1. Mg3Sr2O5 (#71): PBEsol formation energy per atom -2.6 eV/atom
2. ZnCaGe (#129): HSE06 average volume per atom 21 Å³/atom
3. TlTeH (#2), under biaxial strain of +0.8% in the (100) plane: r²SCAN+rVV10 average volume per atom 30 Å³/atom
4. Zn3Cd2S3Se2 (#160): PET-OMat-S (machine-learned potential) (remark: without LO-TO splitting) highest phonon wavenumber at q = 0 (without LO–TO splitting) 318 cm-1
5. AgKAsCl6 (#5): SevenNet-l3i5 (machine-learned potential) minimum optical phonon frequency ω_min at the Γ point (imaginary modes negative) 11.19 cm-1
6. Ge3SeTe2 (C2/c): PET-OMat-S (machine-learned potential) average volume per atom 26 Å³/atom
7. B19 PtV: HISS+SOC calculated band gap 0.0 eV
8. Al2IrMo5 (#115): LDA calculated band gap 0.0 eV
9. Au2V3 (#139), in the Ta3Au2 lattice: PBEsol net spin moment 0.1 Bohr magnetons per atom
10. In3Ni3Rh3ScY2 (#44), under biaxial strain of -0.5% in the (010) plane: r2SCAN near-Fermi-level density of states (DOS, window half-width ≈ 0.4 eV) 0.628 states/eV per atom, E_strain 0.471 meV per atom, ⟨σ_∥⟩ (tension positive) -1.010 GPa
11. YBiS2Se (P2/m): rVV10 formation energy per atom -1.2 eV/atom
12. Mg2Hg2Se3Te (#115): MS1 formation energy per atom -0.8 eV/atom
13. RuPtCuAl3 (Amm2): PBEsol intrinsic resistivity at 300 K 33 μΩ cm
14. ZrTiAg (I4mm): r2SCAN formation energy per atom -0.1 eV/atom
15. Mo4GeSn3 (P-6m2): r2SCAN crystal density 9.324 g cm⁻³, average nearest-neighbor distance 2.695 Å, lattice parameter along the a axis 6.452 Å, c lattice constant 4.014 Å, mean distance between the molybdenum site and the 4 closest atoms 2.723 Å
16. B1 CaTe, (001)-plane biaxial strain: -3.6%, cell clamped out of plane: PBEsol calculated direct gap E_g,dir 2.254 eV
17. LuSr2AsO6 (#12): PBEsol static dielectric constant κ 21
18. Rh4MgCa3N4 (#121): r2SCAN average volume per atom 15 Å³/atom
19. rocksalt CaSe (#225): LDA shear modulus (VRH average) 37.58 GPa, VRH Young's modulus 92.50 GPa, single-crystal elastic constant C11 132.7 GPa, single-crystal elastic constant C12 19.49 GPa, single-crystal elastic constant C44 28.41 GPa, maximum phonon frequency at Γ (simulation cell) 210.2 cm-1
20. Cu3Au-type Pt3Mn, (111)-plane biaxial strain: +2%, cell clamped out of plane: r2SCAN net spin moment 1.2 Bohr magnetons per atom [expt.: unstrained Pt3Mn (Cu3Au type, Pm-3m): saturation moment per atom 1.03 μB (77 K)]
21. half-Heusler IrZrSb: r²SCAN+D3(BJ)+SOC formation energy per atom -1.1 eV/atom
22. Sc3N2S (#71): PET-OMAD-S (machine-learned potential) shear modulus (VRH average) 102.7 GPa, VRH Young's modulus 251.3 GPa, ν_H 0.224, longitudinal sound velocity v_l (polycrystalline) 8.359 km/s, transverse acoustic velocity v_T in polycrystalline form 4.988 km/s, θ_D^el 697.8 K
23. BaMgAsH (P3m1): PBEsol (remark: doubtful: two programs disagree under PBEsol) refractive index difference n_e − n_o -0.098
24. Ag5In (P-6m2): PBEsol average volume per atom 18 Å³/atom
25. Y4Sr2BaO9 (#146): r2SCAN static dielectric constant κ 17
26. Mg3CaO4 (#65): HSE06 formation energy per atom -2.8 eV/atom
27. A15 AuTi3: PBEsol average volume per atom 16 Å³/atom [expt.: volume 16.54 Å³/atom (diffraction)]
28. Pt2TiZrSi2 (#115), under biaxial strain of -1.6% in the (100) plane: PBEsol+DMFT highest long-lived on-site d-electron moment in the paramagnetic (PM) phase 0.000 Bohr magnetons, largest equal-time local magnetic moment of any d shell 1.567 Bohr magnetons
29. CrNi5 (P4/mmm): MEAM (force field) single-crystal elastic constant C44 117.1 GPa, ν_H 0.307, longitudinal sound velocity v_l (polycrystalline) 5.844 km/s, transverse acoustic velocity v_T in polycrystalline form 3.086 km/s, θ_D^el 460.5 K
30. Sn3Cd3Se2Te4 (#12): HSE06 formation energy per atom -0.4 eV/atom
31. Ni2YGe (#166): HSE06 calculated band gap 0.0 eV
32. InSb, under biaxial strain of +2% in the (001) plane: PBEsol minimum optical phonon frequency ω_min at the Γ point (imaginary modes negative) 168.4 cm-1, direction-averaged lattice contribution to the thermal conductivity at 300 K 12.98 W m-1 K-1, κ_L perpendicular to c at 300 K 13.20 W m-1 K-1, lattice contribution to the c-axis thermal conductivity at 300 K 12.53 W m-1 K-1, average lattice thermal conductivity of the isotopically pure crystal at 300 K 13.05 W m-1 K-1 [expt.: unstrained InSb (F-43m): thermal conductivity 0.18 W/(cm K) (300 K), thermal conductivity 15.9 W/(m K) (298 K), thermal conductivity 16 W/(m K) (300 K, lattice part)]